1. trigonal Ga3Al3P5Sb (P3m1): PBE density 3.526 g cm⁻³, average distance from each atom to its closest neighbor 2.409 Å, lattice parameter along the a axis 3.961 Å, lattice parameter c 19.64 Å, mean distance between the phosphorus site and the 4 closest atoms 2.408 Å
2. orthorhombic La2ScTa (Pmm2): LDA density 8.524 g cm⁻³, average distance from each atom to its closest neighbor 3.124 Å, lattice parameter along the a axis 3.140 Å, unit cell dimension b 5.405 Å, lattice parameter c 5.781 Å, mean distance between the tantalum site and the 12 closest atoms 3.244 Å
3. ZrVS2Te2 (P3m1): PBE+D3(BJ) density 5.747 g cm⁻³, average distance from each atom to its closest neighbor 2.563 Å, lattice parameter along the a axis 3.501 Å, lattice parameter c 12.56 Å, mean distance between the zirconium site and the 6 closest atoms 2.718 Å
4. tetragonal PdCo3 (P4/mmm): PBEsol density 10.15 g cm⁻³, average distance from each atom to its closest neighbor 2.464 Å, lattice parameter along the a axis 2.571 Å, lattice parameter c 7.007 Å, mean distance between the cobalt site and the 12 closest atoms 2.520 Å
5. hexagonal Pt2Ge (P6_3/mmc): PBE density 16.09 g cm⁻³, average distance from each atom to its closest neighbor 2.592 Å, lattice parameter along the a axis 4.232 Å, lattice parameter c 6.159 Å, mean first-shell distance ⟨R⟩ for the Pt site 2.832 Å
6. hexagonal TiMo2C3 (P-6m2): PBE density 7.277 g cm⁻³, average distance from each atom to its closest neighbor 2.178 Å, lattice parameter along the a axis 2.944 Å, lattice parameter c 16.77 Å, mean distance between the titanium site and the 6 closest atoms 2.212 Å
7. NbC (P63/mmc): r2SCAN density 7.569 g cm⁻³, average distance from each atom to its closest neighbor 2.230 Å, lattice parameter along the a axis 3.150 Å, lattice parameter c 10.72 Å, mean distance between the carbon site and the 6 closest atoms 2.260 Å; vs expt.: NbC (Fm-3m): density 7.8 g/cm³ (298 K)
8. In7As6Sb (I-4m2): PBEsol density 5.599 g cm⁻³, average distance from each atom to its closest neighbor 2.656 Å, lattice parameter along the a axis 4.360 Å, lattice parameter c 42.91 Å, mean distance between the indium site and the 4 closest atoms 2.665 Å
9. monoclinic GaSc5N6 (Cm): PBE density 3.947 g cm⁻³, average distance from each atom to its closest neighbor 2.089 Å, lattice parameter along the a axis 11.16 Å, unit cell dimension b 3.633 Å, lattice parameter c 7.858 Å, angle β between the conventional lattice vectors a and c 90.39 degrees
10. cubic Ca3SrS (Pm-3m): PBE density 2.125 g cm⁻³, average distance from each atom to its closest neighbor 3.099 Å, lattice parameter along the a axis 5.723 Å, mean distance between the strontium site and the 12 closest atoms 4.047 Å
11. orthorhombic barium zinc fluoride (Cmc2_1): PBE density 4.930 g cm⁻³, average distance from each atom to its closest neighbor 2.143 Å, lattice parameter along the a axis 4.228 Å, unit cell dimension b 14.93 Å, lattice parameter c 5.949 Å, mean distance between the zinc site and the 6 closest atoms 2.076 Å; vs expt.: a = 4.191, b = 14.513, c = 5.835 Å (10 K, synchrotron powder diffraction, on the paper's own axes)
12. hexagonal LiVNBr (P-6m2): PBE+D3(BJ) density 5.083 g cm⁻³, average distance from each atom to its closest neighbor 2.194 Å, lattice parameter along the a axis 3.017 Å, lattice parameter c 12.58 Å, mean distance between the bromine site and the 3 closest atoms 2.520 Å
13. HfMoN2 (P-6m2): PBEsol density 11.86 g cm⁻³, average distance from each atom to its closest neighbor 2.180 Å, lattice parameter along the a axis 2.978 Å, lattice parameter c 5.515 Å, mean distance between the molybdenum site and the 6 closest atoms 2.156 Å
14. monoclinic SnPtSe4 (P2/m): PBE+D3(BJ) density 7.778 g cm⁻³, average distance from each atom to its closest neighbor 2.567 Å, lattice parameter along the a axis 5.347 Å, unit cell dimension b 3.820 Å, lattice parameter c 6.583 Å, angle β between the conventional lattice vectors a and c 90.94 degrees
15. cubic perovskite CaNbO3 (Pm-3m): PBEsol density 4.765 g cm⁻³, average distance from each atom to its closest neighbor 2.155 Å, lattice parameter along the a axis 3.981 Å, mean distance between the calcium site and the 12 closest atoms 2.815 Å
16. hexagonal PbZnSe2 (P-6m2): rev-vdW-DF2 density 5.724 g cm⁻³, average distance from each atom to its closest neighbor 2.601 Å, lattice parameter along the a axis 4.062 Å, lattice parameter c 17.48 Å, mean first-shell distance ⟨R⟩ for the Se site 2.632 Å
17. trigonal In4SeS3 (P3m1): PBE+D3(BJ) density 4.875 g cm⁻³, average distance from each atom to its closest neighbor 2.563 Å, lattice parameter along the a axis 3.914 Å, lattice parameter c 16.29 Å, mean distance between the indium site and the 4 closest atoms 2.621 Å
18. fcc elemental iron: PBE (remark: not the ground state) density 8.678 g cm⁻³, average distance from each atom to its closest neighbor 2.472 Å, lattice parameter along the a axis 3.496 Å, mean distance between the iron site and the 12 closest atoms 2.472 Å; vs expt.: density 7.65 g/cm³ (γ, fcc, high-temperature phase), a = 3.646 Å (γ (fcc), high-temperature phase, stable 911-1388 °C)
19. tetragonal CaIrSi3 (I4mm): PBE density 5.973 g cm⁻³, average distance from each atom to its closest neighbor 2.521 Å, lattice parameter along the a axis 4.217 Å, lattice parameter c 9.898 Å, mean distance between the calcium site and the 17 closest atoms 3.250 Å; vs expt.: a = 4.183, c = 9.873 Å (tetragonal, noncentrosymmetric CeRhSi3 type, 100 K, synchrotron powder XRD)
20. rhombohedral ThGa (R-3m): PBEsol density 9.462 g cm⁻³, average distance from each atom to its closest neighbor 3.061 Å, shortest interatomic distance involving Ga 3.061 Å
21. tetragonal LuKTe2 (I4/mcm): PBEsol density 5.626 g cm⁻³, average distance from each atom to its closest neighbor 3.092 Å, lattice parameter along the a axis 8.530 Å, lattice parameter c 7.615 Å, mean distance between the potassium site and the 14 closest atoms 3.854 Å
22. tetragonal aluminum orthotantalate (I4_1md): PBEsol density 7.282 g cm⁻³, average distance from each atom to its closest neighbor 1.908 Å, lattice parameter along the a axis 6.474 Å, lattice parameter c 5.917 Å, shortest interatomic distance involving Al 1.889 Å; vs expt.: AlTaO4 (alumotantite, Pbcn): density 7.47 g/cm³
23. hexagonal Zn2PF (P-6m2): r2SCAN+D3(BJ) density 4.570 g cm⁻³, average distance from each atom to its closest neighbor 2.328 Å, lattice parameter along the a axis 4.035 Å, lattice parameter c 4.657 Å, mean distance between the fluorine site and the 3 closest atoms 2.329 Å
24. SnSeTe (P3m1): rev-vdW-DF2 density 6.452 g cm⁻³, average distance from each atom to its closest neighbor 2.926 Å, lattice parameter along the a axis 4.183 Å, lattice parameter c 5.526 Å, mean distance between the tin site and the 6 closest atoms 2.946 Å